Calculated properties

We ran vdW-DF-cx on TiFeCoSi in F-43m (on the lattice of CrFeCoSi) and found that its net moment is 0.25 μB/atom. When unstrained TiFeCoSi (F-43m) is measured, the saturation moment per atom is 0.3108 μB (magnetometry).
When ScZrN in P3m1 is calculated with HSE06, the density of states within about 0.2 eV of the Fermi level is 0.480 states/eV per atom, the mean Fermi velocity is 3.276 10⁵ m/s, the elastic constant C11 is 298.3 GPa, the elastic constant C12 is 58.87 GPa, the elastic constant C13 is 54.68 GPa and the elastic constant C33 is 246.9 GPa.
When MgYAu₂Cd₂ in P-3m1 (+0.5% biaxial strain in the (0001) plane) is calculated with PBEsol, the lowest optical phonon at the zone centre (negative if imaginary) is 51.62 cm⁻¹.
When ZnInAlSeTe₃ in P1 is calculated with HSE12, the calculated smallest direct gap is 2.397 eV, the hole mass (harmonic mean over directions) is 0.303 m_e, the shear modulus (Hill average) is 19.44 GPa, the Young's modulus (Hill average) is 48.57 GPa, the Poisson's ratio (Hill average) is 0.249 and the longitudinal speed of sound in a polycrystal is 3.361 km/s.
When LiAgS in Cmme is calculated with PBEsol, the static permittivity is 8.9.
We ran PBEsol on Hf₃RuIn₂ in P4/mmm (remark: without LO-TO splitting) and found that its top optical phonon is 167 cm-1.
We ran HSE06+D3(BJ) on SbI3Br2Cl6 in P-1 (at 6 GPa) and found that its calculated band gap is 1.90 eV.
We ran HSE06 on LuGdO₄ in Cm (remark: doubtful: it includes the strain energy of another functional's geometry) and found that its energy of formation is -2.98 eV/atom.
We ran r²SCAN+D3(BJ)-ATM on Mg2ScWO6 in C2/m and found that its calculated band gap is 0.00 eV.
When MgY2Ag in P4/mmm is calculated with LAK, the calculated band gap is 0.00 eV.
When orthorhombic lanthanum gallium oxide in Pnma is calculated with r2SCAN, the energy of formation is -2.97 eV/atom.
We ran MACE-MPA-0+D3(BJ) (machine-learned potential) on CaZn₃O₄ in R-3m and found that its energy of formation is -1.87 eV/atom.